* AuAg$_3$ in Pmm2: AM05 polycrystalline shear modulus in the Voigt-Reuss-Hill approximation 36.32 GPa, VRH-averaged elastic modulus E 99.27 GPa, ν$_H$ 0.366, longitudinal wave speed c$_L$ in a polycrystal 3.677 km s⁻¹, speed of sound (shear waves, polycrystal) 1.688 km s⁻¹, Debye temperature derived from elastic moduli 220.4 K
* CeAu4ZnGa in P4_2/mmc, tetragonal: PET-OMat-S (machine-learned potential) mean atomic volume 20 Å3/atom
* Zn$_2$Al$_2$SiGeO$_8$F$_2$ in C2: HSE06 ρ$_{calc}$ 4.556 g/cm^3, ⟨d$_{NN}$⟩ 1.767 Å, cell parameter a 5.913 Å, lattice parameter b 8.612 Å, c-axis length 7.081 Å, ∠(a, c) of the conventional cell 114.1 deg
* CrPt4Ag3 in I4/mmm: r2SCAN (remark: doubtful: it includes the strain energy of another functional's geometry) heat of formation -0.1 eV/atom
* CaInF$_6$ in Fm-3m, +1.5% equibiaxial strain in (001): PBEsol mean atomic volume 20 Å3/atom
* NbCo2 in P63/mmc, -4.5% biaxial strain in the (10-10) plane: r2SCAN (remark: doubtful) mean atomic volume 13 Å3/atom [observed: unstrained NbCo2 (Fd-3m): volume = 12.95 Å³/atom (diffraction)]
* Sc$_3$Ru$_2$Ga in P4/mmm, -1% equibiaxial strain in (001): HSE06 mean atomic volume 17 Å3/atom
* Al$_3$HfRh$_8$ in P3m1: HSE06 (remark: doubtful: it includes the strain energy of another functional's geometry) heat of formation -0.4 eV/atom
* In$_2$AlSb$_3$ in Imm2: PBEsol calculated energy gap 0.2 eV
* Fe$_2$Pt$_5$Zn in I4/mmm: PBEsol DOS within ~0.2 eV of E$_F$ 0.784 states/eV per atom, degree of spin polarisation around E$_F$ 4.64 %, largest single-site spin moment (m$_{max}$) 2.910 Bohr magnetons
* Cu9In2Ge in P4/mmm: HSE06 mean atomic volume 14 Å3/atom
* ScSiTe$_3$ in R-3: rev-vdW-DF2 heat of formation -0.7 eV/atom
* Ni$_4$Cu$_3$ in I4/mmm, -1.5% equibiaxial strain in (001): MACE-MPA-0 (machine-learned potential) E(ε) − E(0) 3.503 meV per atom, average in-plane normal stress (+ tensile, − compressive) -3.462 GPa
* Mo$_2$SSe$_3$ in P-1: LDA (remark: doubtful: it includes the strain energy of another functional's geometry) heat of formation -0.7 eV/atom
* BaSrGeAs$_2$ in P2$_1$, +1.5% equibiaxial strain in (001): PBEsol effective mass of electrons 0.47 m_0
* ErAlH$_6$ in R-3m: PBEsol heat of formation -0.3 eV/atom
* Pt$_2$Ag$_3$ in I4/mmm: SevenNet-0 (machine-learned potential) bulk modulus 138 GPa
* Cr$_4$Mo in R-3m: r2SCAN (remark: doubtful: the reference from which the result counts may be unsound) heat of formation 0.3 eV/atom
* Ru$_2$Co$_3$Rh in Pmm2: SCAN DOS within ~0.2 eV of E$_F$ 0.794 states/eV per atom, degree of spin polarisation around E$_F$ -19.53 %, largest single-site spin moment (m$_{max}$) 2.018 Bohr magnetons
* SiHBr$_3$ in P6$_3$, at 4 GPa: HSE06+D3 calculated energy gap 5.5 eV
* UGa in Cmmm, initial space group Cmmm: HSE06 calculated energy gap 0.0 eV
* YSb$_2$O$_4$Cl in P4/mmm: PBEsol hole effective mass (harmonic mean over directions) 0.720 m_0, polycrystalline shear modulus in the Voigt-Reuss-Hill approximation 47.02 GPa, VRH-averaged elastic modulus E 119.4 GPa, elastic constant C$_{11}$ 196.3 GPa, elastic constant C$_{12}$ 107.2 GPa
* MgIrLi$_2$ in F-43m: PET-MAD-S 1.6 (machine-learned potential) bulk modulus 68 GPa
* Pb$_2$MgSe$_3$ in Immm, +3% equibiaxial strain in (001): PBEsol mean atomic volume 27 Å3/atom